DFT results

compound & space group & case & theory & result & measured \\
\hline
ZnMg₂GeO₄ & C2/m & - & DD-RSH-CAM & onset of strong absorption (10 per μm) 4.391 eV; reflectance at 589 nm 13.20 %; refractive index at 589 nm 2.141; extinction coefficient at 589 nm 0.000; refractive index at 193 nm 2.620; extinction coefficient at 193 nm 0.734 & - \\
MnCdOS & Pmmn & spins up-up-down-down & r²SCAN & net moment 0.00 μB/atom & - \\
MnB2GeO6 & R-3 & spins ferromagnetic & HSE06 & energy of formation -2.18 eV/atom & - \\
C26H26S2 & P-1 & at 1 GPa & rVV10 & volume 8.5 Å³/atom & C26H26S2 (P-1) at ambient pressure: volume 9.44 Å³/atom (120 K, diffraction) \\